Calculated properties

## reedmergnerite (NaSi$_{3}$BO$_{8}$)
PBE+D3, Reuss's bound, as under hydrostatic pressure results
bulk modulus B$_{0}$: 68 GPa
lab value: bulk modulus = 69 GPa (reedmergnerite, single crystal, high-pressure X-ray diffraction)

## Li2O in Fm-3m
rev-vdW-DF2 results
length of lattice vector a: 4.604 angstrom
lab value: a = 4.62 Å (fluorite, X-ray diffraction)

## NbSe3 in P21/m
DFT (LDA) results
bulk modulus B$_{0}$: 51 GPa

## hydrogen trititanate in C2/m
DFT (PBEsol) results
length of lattice vector a: 15.943 angstrom
unit-cell parameter c: 9.376 angstrom
lattice angle β: 99.55 degrees

## Ta2AlC MAX phase in P63/mmc
optB88-vdW results
bulk modulus B$_{0}$: 195 GPa
lab value: bulk modulus = 251 GPa (MAX phase)

## orthorhombic nickel monosilicide in Pnma
DFT (PBE) results
length of lattice vector a: 5.181 angstrom
unit-cell edge length b: 3.364 angstrom
unit-cell parameter c: 5.614 angstrom
lab value: a = 5.178, b = 3.331 Å (orthorhombic Pnma, Pnma setting, powder XRD, on the paper's own axes)

## Rb$_{2}$Zn$_{3}$(SeO$_{3}$)$_{4}$ in P2$_{1}$/c
BLYP results
formation energy per atom: -1.24 eV per atom

## vanadium aluminum carbide MAX phase in P6$_{3}$/mmc
hybrid DFT (HSE06) results
remark: the same as without the splitting, since it is a metal in HSE06
highest Γ phonon frequency (with NAC): 719 1/cm

## α-TiPt
AM05 results
volume: 15.0 Å³ per atom
lab value: TiPt (Pm-3m): volume = 16.26 Å³/atom (diffraction)

## ytterbium(II) chloride in Pbca
PBE0 results
volume: 26.1 Å³ per atom
lab value: volume = 25.61 Å³/atom (diffraction)

## Ru$_{2}$Ge$_{3}$ in P$\bar{4}$c2, single point on the r2SCAN geometry
r²SCAN0 results
calculated band-gap energy: 1.50 eV
lab value: band gap = 0.34 eV (tetragonal (high-temperature), high-temperature phase, from resistivity, resistivity vs temperature)

## zirconium silicon sulfide in P4/nmm
r²SCAN+D4 results
length of lattice vector a: 3.541 angstrom
unit-cell parameter c: 8.113 angstrom
lab value: a = 3.544 Å (tetragonal)